Computed values

SiGe (space group Pmma) ((001) in-plane biaxial strain of -1.5%, no out-of-plane cell relaxation) was studied in DFT-PBEsol (remark: doubtful: the gap is so narrow that the bands may be crossed or inverted), where its theoretical VBM–CBM gap equals 0.13 eV. In experiments on Si0.5Ge0.5 (alloy, amorphous), the optical gap is 1.43 eV (film, hydrogenated a-Si,Ge:H, about 50 at.% Ge, magnetron sputtered, Tauc plot). Within DFT-PBEsol, SnSi7 (space group P3m1) (on the lattice of GeSi7) is found to have a theoretical VBM–CBM gap of 0.00 eV. fluorite-type strontium difluoride was studied in MS2, where its theoretical VBM–CBM gap equals 7.28 eV. Within DFT (LDA), B2 VRu (+5.4% shear deformation between [001] and [110]) is found to have a theoretical VBM–CBM gap of 0.00 eV. Experimentally, unstrained VRu (CsCl type, Pm-3m) has a band gap of 0 eV (a metal, no gap). cubic boron monoarsenide (ε_[001] = +2.4%, uniaxial) was studied in DFT-PBEsol, where its theoretical VBM–CBM gap equals 0.89 eV. In experiments on unstrained BAs (zincblende, F-43m), the band gap is 1.82 eV. SiO2 (space group Cc) (at 9 GPa) was studied in DFT-r2SCAN, where its theoretical VBM–CBM gap equals 6.84 eV. As measured, SiO2 (P3121) at ambient pressure has a band gap of 8.6 eV (XPS valence edge plus core-level electron energy loss onset). Within GW (G₀W₀@PBE), rock-salt potassium iodide (at the lattice parameters of RbI) is found to have a theoretical VBM–CBM gap of 5.85 eV. Experimentally, unstrained KI (rocksalt, Fm-3m) has a band gap of 6.3 eV (80 K, direct, Γ15(3/2)-Γ1 interband threshold, optical absorption). Al3PAs2 (space group I-4m2) was studied in DFT-PBE, where its theoretical VBM–CBM gap equals 1.46 eV. CaRu2P2 (space group I4/mmm) (at the lattice parameters of LaRu2P2) was studied in DFT-PBEsol, where its theoretical VBM–CBM gap equals 0.00 eV. beta-trilithium antimonide (ε_[110] = +1.6%, uniaxial) was studied in HSE06@PBE, where its theoretical VBM–CBM gap equals 1.10 eV. In experiments on unstrained Li3Sb (β, Fm-3m), the band gap is 1.25 eV. NaNO2 (space group Imm2) (-0.5% biaxial strain in the (010) plane) was studied in DFT-r2SCAN, where its theoretical VBM–CBM gap equals 2.78 eV. In the lab, unstrained NaNO2 (Imm2) shows an optical gap of 3.14 eV (single crystal, 298 K, approximate, optical absorption edge). Within GW (G₀W₀@PBE), ZnO (zinc monoxide) is found to have a theoretical VBM–CBM gap of 2.02 eV. In experiments on it, the band gap is 3.37 eV (wurtzite, bulk). Within PBE0@PBE, MgZnO2 (space group P-4m2) (+1% equibiaxial strain in (100)) is found to have a theoretical VBM–CBM gap of 4.39 eV. As measured, Mg0.5Zn0.5O (alloy) has a band gap of 4.5 eV (film). K8Se3S (space group Pm-3m) was studied in HSEsol, where its theoretical VBM–CBM gap equals 3.08 eV. Sn3PbO8 (space group Immm) was studied in HSE06+D3(BJ), where its theoretical VBM–CBM gap equals 1.73 eV. ScAlN2 (space group P-4m2) (-1% equibiaxial strain in (001)) was studied in DFT (LDA), where its theoretical VBM–CBM gap equals 2.00 eV. Within DFT-r2SCAN, Hf3ZrC4 (space group Pm-3m) is found to have a theoretical VBM–CBM gap of 0.00 eV. Within HSE06@PBE, α-dilithium oxide (pressure: 3 GPa) is found to have a theoretical VBM–CBM gap of 6.74 eV. Measurements on Li2O (Fm-3m) at ambient pressure find a band gap of 8.0 eV. Within DFT-PBE, hexagonal diamond Si (space group P63/mmc) is found to have a theoretical VBM–CBM gap of 0.46 eV. In the lab, it shows an optical gap of 1.2 eV (4H, single crystal). zinc-blende boron nitride (-1.5% equibiaxial strain in (001)) was studied in DFT-PBE, where its theoretical VBM–CBM gap equals 4.29 eV. In experiments on unstrained BN (cubic (zincblende), F-43m), the band gap is 6.0 eV (indirect). L10 PtZn (space group P4/mmm) (at 2.5 GPa) was studied in optB88-vdW, where its theoretical VBM–CBM gap equals 0.00 eV. Sc2BGe2 (space group I4/mmm) was studied in rSCAN, where its theoretical VBM–CBM gap equals 0.00 eV. Within GW (G₀W₀@PBE), YScGa2N4 (space group P4mm) is found to have a theoretical VBM–CBM gap of 1.34 eV. Within r2SCAN+SOC, Ti2NbCN2 (space group I4mm) (on the lattice of Ti2VCN2) is found to have a theoretical VBM–CBM gap of 0.00 eV.